crystal  symmetry  case  lab value  functional  remark  result
CsInCl$_{2}$  #63  +4.5% shear strain between [100] and [001]  -  LAK  -  theoretical E$_{gap}$ 2.01 eV
TeO2  P43212  -  volume = 14.70 Å³/atom (diffraction)  SevenNet-0 (machine-learned potential)  -  volume 15.8 Å³/atom
NbTi  #221  -  -  MACE-MPA-0 (machine-learned potential)  -  heat of formation 0.08 eV atom⁻¹
hexagonal YAlO3  P63/mmc  -  -  GGA-PBE  doubtful  relative total energy (Pm-3m phase taken as zero) -76.29 meV/atom
InGaPAs  #160  +1.5% biaxial strain in the (0001) plane  -  DFT-LDA  -  wavenumber of the lowest-lying optical phonon at the Brillouin zone centre (negative if imaginary) 55.91 1/cm
MoVP$_{2}$I$_{2}$  #187  -  -  r²SCAN+rVV10  -  volume 24.6 Å³/atom
MnFe$_{2}$Pd$_{4}$Pt$_{5}$  #25  -  -  GGA-PBEsol  -  net spin moment 1.09 Bohr magnetons per atom
TiNbCu$_{4}$  #216  +3% biaxial strain in the (001) plane  -  DFT-LDA  -  theoretical E$_{gap}$ 0.00 eV
BaMn$_{2}$As$_{2}$ (barium manganese arsenide)  #139  -  -  GGA-PBEsol  -  volume 20.9 Å³/atom
Zn3SeTe2  P3m1  -1% biaxial strain in the (0001) plane  -  r²SCAN  -  volume 26.2 Å³/atom
MgZnO2  P-3m1  -2.4% uniaxial strain along [11-20]  -  PET-MAD-S 1.6 (machine-learned potential)  -  volume 9.4 Å³/atom
Be$_{3}$ZnO$_{3}$S  #6  -  -  AM05  -  electron band mass 0.40 mₑ